When TiZrSn₂O₆ in No. 160 is calculated with SCAN, the hole mass (harmonic mean over directions) is 0.776 m_e.
When FeO in Fm-3m is calculated with PBEsol, the density of states within about 0.2 eV of the Fermi level is 0.643 states/eV per atom, the mean Fermi velocity is 3.086 10⁵ m/s, the spin polarisation near the Fermi level is -93.00 % and the largest spin moment on one atom is 3.604 μB. As measured, it has an ordered moment of 4.03 μB (for Fe, for the composition Fe₀.₉₉O, at 8 K, by neutron diffraction, on a powder).
We ran r2SCAN on cubic calcium titanium oxide (remark: doubtful) and found that its hole mass (harmonic mean over directions) is 1.150 m_e.
When NaSbSe₂ in No. 166 is calculated with PBEsol, the formation energy is -0.63 eV per atom.
We ran PBEsol on GaEuO₃ in No. 12 (uniaxial strain ε = -0.8% along [100]) and found that its density of states within about 0.2 eV of the Fermi level is 0.884 states/eV per atom, its spin polarisation near the Fermi level is 100 %, its largest spin moment on one atom is 5.956 μB, its energy relative to the unstrained cell is 0.334 meV/atom and its uniaxial stress, positive in tension is -0.967 GPa.
We ran PBE on Ni₂Pd₅Co₃ in No. 156 and found that its volume is 13.4 Å³ per atom.
We ran PBEsol on RuAsP in No. 31 and found that its volume is 15.4 Å³ per atom.
We ran GFN1-xTB (tight binding) on Ge3Si3C2 in Pmm2 and found that its density of states within about 0.4 eV of the Fermi level is 0.177 states/eV per atom.
When Cr₄ZrN₅ in No. 139 (lattice fixed to that of ZrTi₄N₅) is calculated with PBE, the net magnetic moment is 1.08 μB per atom.
When Mn2Ni5 in Immm is calculated with MACE-MPA-0 (machine-learned potential), the formation energy is -0.03 eV per atom.
When α-quartz-type gallium orthoarsenate in No. 152 is calculated with PBEsol, the lattice constant a is 4.988 Å, the lattice constant c is 11.50 Å, the density is 4.194 g/cm³ and the mean distance to the nearest neighbour is 1.736 Å. When GaAsO4 (P3121) is measured, a = 5 Å (low quartz type) and the density is 4.2 g/cm³ (hexagonal).
We ran r2SCAN+rVV10 on Na2Cu4S3 in C2/m (remark: doubtful: the gap is so narrow that the bands may be crossed or inverted) and found that its computed band gap is 0.11 eV.